Calculated properties

Bi1 Ga1 Se8 Ta2 (P2), nanosheet, 1 layer / optB88-vdW (remark: doubtful: it includes the strain energy of another functional's geometry) / formation energy: -0.45 eV/atom
TaNI (P3m1), sheet, 2 layers / vdW-DF-cx (remark: doubtful) / work function: 3.50 eV
(0001)-oriented rhombohedral Sb surface, 11.0 Å film / DFT-PBEsol / mean distance to the nearest neighbour: 2.922 Å / distance between the film's outermost nuclei: 8.922 Å / shortest distance between two atoms: 2.918 Å
(100)-oriented C1 Ru2 Si1 surface (P21), 8.8 Å film / DFT-PBE / density of states within about 0.2 eV of the Fermi level: 0.524 states/eV per atom
(001)-oriented rutile TiO2 surface (P42/mnm), 7.4 Å film / revTPSS / ionization energy: 5.63 eV; vs experiment: ionisation energy = 7.36 eV (single crystal, (001) face, photoelectron spectroscopy)
(11-20)-oriented Ba1 Cu1 P1 surface (P63/mmc), 8.2 Å film / DFT (LDA) / electron affinity: 2.84 eV
(11-20)-oriented Al1 As2 Ga2 P1 surface (P3m1), 8.0 Å film / PBE0@PBE / theoretical smallest direct gap: 2.881 eV
C (R-3m) / rev-vdW-DF2 / lattice constant a: 2.466 Å / lattice constant c: 20.35 Å / density: 2.234 g/cm³ / mean distance to the nearest neighbour: 1.424 Å / mean spacing of the layers: 3.392 Å; vs experiment: C (phase not stated): density = 2200 kg/m³, or 2.2 g/cm³ (293 K, solid carbon)
MgBe3O4 (Cm) / MACE-MPA-0 (machine-learned potential) / lowest optical phonon at the zone centre (negative if imaginary): 208.9 cm⁻¹
Ga1 N2 O1 P1 (Cm) / PBE0@PBE / theoretical smallest direct gap: 6.386 eV
Ge1 Sb2 Se1 Te3, nanosheet / DFT (LDA) (remark: doubtful) / ionization energy: 4.35 eV
(100)-oriented Al2 Ga1 N1 P2 surface (Imm2), 3.6 Å film / DFT-PBEsol / electron affinity: 4.17 eV
(10-10)-oriented Ag1 Cl2 Li1 surface (R-3m), 5.4 Å film / DFT-r2SCAN / surface energy: 0.28 J/m2
Ag1 Br4 In1 (P21/c) / DFT-PBEsol / volume: 28.4 Å³/atom
Cs1 Hg2 (Fd-3m), Rb_Cs defect, 1 in 8 / DFT-PBE (remark: doubtful) / substitution energy: -0.02 eV
(010)-oriented In1 N6 Sc5 surface (C2/m), 4.8 Å film / DFT-PBE / mean distance to the nearest neighbour: 2.218 Å / distance between the film's outermost nuclei: 3.199 Å / shortest distance between two atoms: 2.191 Å
Hf1 O4 Si1 (P63mc) / DFT-r2SCAN / volume: 22.9 Å³/atom; vs experiment: Hf1 O4 Si1 (I41/amd): volume = 10.73 Å³/atom (diffraction)
Te2 Ti1, Sb_Ti defect in a sheet, 8.33% Sb / DFT (LDA) / height between the outermost atoms: 3.491 Å / mean distance from the doped site to its 6 nearest neighbours: 2.930 Å / change in area per atom: 3.458 %
As2 Bi1 Ga2 In1 (P3m1), Te_Bi defect, 1 in 4 / DFT-PBE / density of states within about 0.4 eV of the Fermi level: 0.195 states/eV per atom
Hf1 Pt1 Si2 (Pmc21) / DFT-r2SCAN (remark: doubtful: it includes the strain energy of another functional's geometry) / formation energy: -0.56 eV/atom
Ni1 Re3, slab cut parallel to the (0001) plane, about 9 Å thick, with Pt for the outermost Ni / DFT-PBE / density of states within about 0.2 eV of the Fermi level: 0.592 states/eV per atom
(11-20)-oriented C1 Ge4 Si5 surface (R3m), 7.5 Å film / DFT (LDA) / density of states within about 0.2 eV of the Fermi level: 0.252 states/eV per atom
Al1 In1 Mg1 O4 (R3m) / HSE06@PBE / theoretical widest gap near the Fermi level: 4.268 eV / theoretical gap between filled and empty levels: 4.268 eV
C5 Hf1 Ta4 (C2/m) / AM05 / density of states within about 0.2 eV of the Fermi level: 0.271 states/eV per atom
Al1 Ga2 Sb3 (P3m1) / DFT-PBEsol / lattice constant a: 4.339 Å / lattice constant c: 10.60 Å
Co1 Fe7 Ni6 (P4/mmm) / AM05 / density of states within about 0.4 eV of the Fermi level: 0.978 states/eV per atom / spin polarisation near the Fermi level: -17.35 % / largest spin moment on one atom: 2.532 μB
O8 Ta1 Ti2 V1 (Immm) / DFT-r2SCAN (remark: doubtful: it includes the strain energy of another functional's geometry) / formation energy: -3.14 eV/atom
beta-MgCl2 (P-3m1), sheet, 1 layer / DFT (LDA) (remark: doubtful: it includes the strain energy of another functional's geometry) / formation energy: -2.07 eV/atom
Nb1 O5 Ta1 (C2/m) / DFT-PBEsol / density: 6.100 g/cm³ / mean distance to the nearest neighbour: 1.926 Å / lattice constant a: 7.672 Å / lattice constant b: 7.713 Å / lattice constant c: 6.799 Å / β of the conventional cell: 106.7 °
(11-20)-oriented S2 Se1 Zn3 surface (R3m), 5.8 Å film / DFT (LDA) / ionization energy: 6.14 eV
(010)-oriented Ta1 W1 surface (Cmmm), 13.9 Å film / EAM (force field) / surface energy: 2.26 J/m2
Ge1 O4 Si1 (C2) / DFT-r2SCAN / volume: 16.6 Å³/atom